DFT results

C14 YOs2 [P63/mmc, no. 194], (0001) biaxial strain, ε = +1.2% by r2SCAN meta-GGA → unit cell dimension a 5.335 Å, lattice parameter c 8.773 Å, mass density 14.42 g cm⁻³, mean nearest-neighbor separation 2.779 Å, distance from yttrium to the closest atom in its first coordination shell 3.118 Å, maximum first-shell bond length around yttrium 3.291 Å; vs measured: unstrained YOs2 (MgZn2 type (C14), P63/mmc): a = 5.307, c = 8.786 Å
Ca2Pd6Ga [C2/m], -2% uniaxial strain along [100] by r2SCAN meta-GGA → unit cell dimension a 9.514 Å, unit-cell parameter b 5.694 Å, lattice parameter c 6.143 Å, mass density 8.113 g cm⁻³, mean nearest-neighbor separation 2.586 Å, distance from palladium to the closest atom in its first coordination shell 2.454 Å
H2Ca2O3 [P-3m1, no. 164], uniaxial strain ∥ [11-20]: +1.6% by r2SCAN+rVV10 → unit cell dimension a 3.475 Å, lattice parameter c 7.856 Å, mass density 2.605 g cm⁻³, mean nearest-neighbor separation 1.563 Å, distance from calcium to the closest atom in its first coordination shell 2.333 Å, maximum first-shell bond length around calcium 2.451 Å
ordered YTa0.5Nb0.5O4 [Pnc2, no. 30], at p = 12 GPa by r2SCAN meta-GGA → unit cell dimension a 5.099 Å, unit-cell parameter b 4.490 Å, lattice parameter c 12.67 Å, mass density 6.634 g cm⁻³, mean nearest-neighbor separation 1.963 Å, Y-site bond length averaged over the 6 nearest neighbours 2.208 Å
CsHgN3O6 [R3, no. 146], (0001) biaxial strain, ε = -1.5% by HSE06 hybrid DFT → unit cell dimension a 7.808 Å, lattice parameter c 9.796 Å, mass density 4.542 g cm⁻³, mean nearest-neighbor separation 1.529 Å, distance from cesium to the closest atom in its first coordination shell 3.185 Å, maximum first-shell bond length around cesium 3.347 Å; vs measured: unstrained CsHgN3O6 (R3): a = 7.83 Å (powder X-ray diffraction)
TaNb6WC4 [P3m1, no. 156], (0001) biaxial strain, ε = -0.5% by r2SCAN meta-GGA → unit cell dimension a 3.106 Å, lattice parameter c 19.76 Å, mass density 9.760 g cm⁻³, mean nearest-neighbor separation 2.177 Å, distance from tungsten to the closest atom in its first coordination shell 2.131 Å, maximum first-shell bond length around tungsten 2.131 Å
HgPb3Se2Te2 [Cmmm, no. 65], (010) biaxial strain, ε = +2.4% by r2SCAN meta-GGA → unit cell dimension a 8.944 Å, unit-cell parameter b 12.85 Å, lattice parameter c 4.457 Å, mass density 8.010 g cm⁻³, mean nearest-neighbor separation 3.088 Å, distance from tellurium to the closest atom in its first coordination shell 3.030 Å
NbWTe4, atomically thin sheet by r2SCAN meta-GGA → unit cell dimension a 3.623 Å, unit-cell parameter b 6.271 Å, mean nearest-neighbor separation 2.745 Å, thickness excluding van der Waals radii 3.779 Å
TiNbCo4 [F-43m, no. 216] by r2SCAN meta-GGA → unit cell dimension a 6.717 Å, mass density 8.253 g cm⁻³, mean nearest-neighbor separation 2.511 Å
lead dioxide [I4/m, no. 87] by r2SCAN meta-GGA → unit cell dimension a 11.22 Å, lattice parameter c 3.388 Å, mass density 7.454 g cm⁻³, mean nearest-neighbor separation 2.170 Å; vs measured: PbO2 (plattnerite, P42/mnm): density 9.63 g/cm³ (calculated from unit cell)
Fe2CrCSn [P4/mmm], +1% biaxial strain in the (001) plane by DFT (PBEsol) → unit cell dimension a 3.873 Å, lattice parameter c 3.855 Å, mass density 8.454 g cm⁻³, mean nearest-neighbor separation 2.092 Å, distance from chromium to the closest atom in its first coordination shell 1.927 Å, maximum first-shell bond length around chromium 1.927 Å
1T-titanium ditelluride, uniaxial strain ∥ [11-20]: +1% by r2SCAN+D3(BJ) → unit cell dimension a 3.780 Å, lattice parameter c 6.537 Å, mass density 6.184 g cm⁻³, mean nearest-neighbor separation 2.758 Å, distance from tellurium to the closest atom in its first coordination shell 2.758 Å, maximum first-shell bond length around tellurium 2.766 Å; vs measured: unstrained TiTe2 (P-3m1): density 6.24 g/cm³; unstrained TiTe2 (hexagonal, P-3m1): a = 3.77, c = 6.49 Å
NbW4Mo5 [P4/mmm], -2% uniaxial strain along [001] by r2SCAN meta-GGA → unit cell dimension a 3.188 Å, lattice parameter c 15.56 Å, mass density 13.73 g cm⁻³, mean nearest-neighbor separation 2.732 Å, distance from tungsten to the closest atom in its first coordination shell 2.725 Å, maximum first-shell bond length around tungsten 2.742 Å
Ti3Ni4Ge4 [Immm] by r2SCAN meta-GGA → unit cell dimension a 3.778 Å, unit-cell parameter b 6.434 Å, lattice parameter c 12.40 Å, mass density 7.370 g cm⁻³, mean nearest-neighbor separation 2.422 Å, distance from titanium to the closest atom in its first coordination shell 2.643 Å
chromium(III) oxychloride, atomically thin sheet by r2SCAN meta-GGA → unit cell dimension a 3.190 Å, unit-cell parameter b 3.868 Å, mean nearest-neighbor separation 2.096 Å, thickness excluding van der Waals radii 5.072 Å, distance from chlorine to the closest atom in its first coordination shell 2.325 Å, maximum first-shell bond length around chlorine 2.325 Å
ruthenium tetroxide [C2/c, no. 15], (001) biaxial strain, ε = +1% by r2SCAN+D3(BJ) → unit cell dimension a 9.235 Å, unit-cell parameter b 4.350 Å, lattice parameter c 8.245 Å, mass density 3.710 g cm⁻³, mean nearest-neighbor separation 1.689 Å, distance from oxygen to the closest atom in its first coordination shell 1.688 Å; vs measured: unstrained RuO4 (monoclinic, C2/c): density 3.29 g/cm³ (relative density)